Simulation summary

Crystal, Space group, Case, Method, Result, observed
NaScRuH6, F-43m, -, PBEsol, C44 49.83 GPa; Poisson's ratio (Voigt–Reuss–Hill average) 0.226; longitudinal sound speed in the polycrystalline material 6.143 km/s; transverse wave speed c_T in a polycrystalline solid 3.653 km/s; Debye temperature from elastic constants 595.1 K, -
orthorhombic Cu2GeSe3, -, +1% biaxial strain in the (010) plane, PET-OMat-S (machine-learned potential), atomic volume 23 Å³/atom, "unstrained Cu2GeSe3 (Cc): volume 21.48 Å³/atom (293 K, diffraction)"
CGePb2, R3m, -, PET-OMAD-S (machine-learned potential), B_0 54 GPa, -
In2MgSe6Zn2, P1, -, PBEsol, atomic volume 26 Å³/atom, -